First-principles data

Within Stillinger-Weber (force field), Zn<sub>2</sub>SSe (#156) (+1% biaxial strain in the (0001) plane) is found to have a volume of 21.7 Å^3/atom. Hg<sub>5</sub>SeTe<sub>4</sub> (#8) (+0.5% biaxial strain in the (001) plane) was studied in PBEsol, where its volume equals 33.5 Å^3/atom. Within PET-OMat-S (machine-learned potential), Ba2SnTiO6 (P4/mmm) (+1% uniaxial strain along [100]) is found to have a volume of 14.0 Å^3/atom. Within PET-OMAD-S (machine-learned potential), B1 aluminum arsenide is found to have a volume of 18.0 Å^3/atom. Measurements on AlAs (F-43m) find a volume of 22.67 Å³/atom (diffraction).